α-tristrontium phosphate in #166 / BLYP / ΔHf: -2.93 eV per atom; vs experimental value: formation enthalpy = -4129 kJ/mol (298 K)
skutterudite iridium triantimonide / PBEsol / ΔHf: -0.34 eV per atom; vs experimental value: formation enthalpy = -0.4716 eV/atom (powder, high-temperature direct synthesis calorimetry)
KSbSe₂ in #2 / rVV10 / ΔHf: -0.70 eV per atom
caesium silver antimony chloride double perovskite in #225 / HSE06 / ΔHf: -1.39 eV per atom
USi2 in I41/amd / PBEsol / ΔHf: -0.32 eV per atom; vs experimental value: formation enthalpy = -0.451 eV/atom (direct-reaction calorimetry)
gamma-disilver tungstate in #227 / r2SCANh / ΔHf: -1.39 eV per atom; vs experimental value: Ag2WO4 (phase not stated): formation enthalpy = -965.71 kJ/mol
Ce-Rh-In compound CeRhIn₅ in #123 / PBE0 / ΔHf: -0.67 eV per atom
D-type dierbium trisulfide / optB88-vdW / ΔHf: -2.24 eV per atom
C15 ZrCr₂ / PBE0 / ΔHf: 0.16 eV per atom
thenardite-type cadmium orthosilicate / revTPSS / ΔHf: -1.86 eV per atom
marcasite-type osmium diphosphide / OFR2 / ΔHf: -0.56 eV per atom; vs experimental value: formation enthalpy = -33 kcal/mol (298 K)
potassium metatantalate in #221 / LAK / ΔHf: -3.01 eV per atom; vs experimental value: formation enthalpy = -1408 kJ/mol, or -2.919 eV/atom (perovskite, powder, calorimetry)